Nd4O4Se3 (Amm2): calculated and measured properties

Volume
- calculated, HSE06+D3: 19.24 Å³/atom
- calculated, r2SCAN+rVV10: 19.82 Å³/atom
- calculated, r2SCAN: 20.09 Å³/atom
- expt.: 19.66 Å³/atom (293 K, diffraction)

Density
- calculated, r2SCAN: 6.6 g/cm³
- calculated, HSE06+D3: 6.89 g/cm³
- calculated, r2SCAN+rVV10: 6.69 g/cm³
- expt.: 6.76 g/cm³ (directly measured density)
- expt.: 6.86 g/cm³ (X-ray density)